Within MS2, zinc blende InN is found to have a total energy per atom referenced to the wurtzite (B4) structure of 12.23 meV/atom.
MgZnO2 in P-4m2 (-1% biaxial strain in the (001) plane) was studied in rigid-ion Morse (force field), where its strain energy equals 0.544 meV/atom and its mean in-plane stress σ∥ (positive = tensile) equals -0.755 GPa.
trigonal Ga5AlPAs5 in #156 was studied in SevenNet-0 (machine-learned potential), where its c44 equals 26.16 GPa.
orthorhombic CrVO4 in #63 was studied in PBE+U, where its maximum local spin moment equals 2.821 μB. Experimentally, it has an ordered moment of 2.1 μB (for Cr, 4.2 K).
Within MACE-MPA-0 (machine-learned potential), orthorhombic Fe2RhCo in #65 ((100) plane strained biaxially by +0.5%) is found to have a strain energy of 0.412 meV/atom and a mean in-plane stress σ∥ (positive = tensile) of 1.061 GPa.
orthorhombic ordered W0.25Mo0.75S2 in #25 ((010) plane strained biaxially by +1%) was studied in rev-vdW-DF2, where its hole effective mass (harmonic mean over directions) equals 0.716 mₑ, its strain energy equals 2.818 meV/atom and its mean in-plane stress σ∥ (positive = tensile) equals 2.673 GPa.
Within r²SCAN, half-Heusler VFeSb (remark: without LO-TO splitting) is found to have a highest Γ-point phonon frequency of 281 cm^-1.
alpha-BiB3O6 ((100) plane strained biaxially by +0.75%) was studied in GGA-PBEsol, where its electron band mass equals 0.96 mₑ.
tetragonal MoNbN2 in #123 was studied in GGA-PBEsol, where its average DOS within approximately ±0.2 eV of the Fermi level equals 0.587 states/eV per atom.
tetragonal CaSrTi2O6 in #99 was studied in GGA-PBE, where its mean atomic volume equals 12.2 Å^3/atom.
SbTaCl8 in Cmmm (at 1.5 GPa) was studied in HSE06@PBE, where its calculated E_gap equals 1.94 eV.
Within GGA-PBE, tetragonal Ba2ScTaO6 in #123 is found to have a Hill-averaged shear modulus GH of 92.39 GPa, a Hill-averaged Young's modulus of 228.3 GPa, a c11 of 297.6 GPa, a c12 of 84.28 GPa and a c13 of 76.07 GPa.
Within GGA-PBEsol, Ni3Cu4 in I4/mmm (at 12 GPa) is found to have a calculated E_gap of 0.00 eV.
Within HSE03, rhombohedral LiAsSe2 in #166 is found to have a calculated E_gap of 1.24 eV. Experimentally, LiAsSe2 (Cc) has a band gap of 1.11 eV (powder).
Within r²SCAN, tetragonal ScSnSe2I in #119 (+1% uniaxial strain parallel to [001]) is found to have a calculated smallest direct gap of 0.885 eV.
Within PBE0, cubic CsKMnF6 in #216 is found to have a net magnetization of 0.33 μB/atom.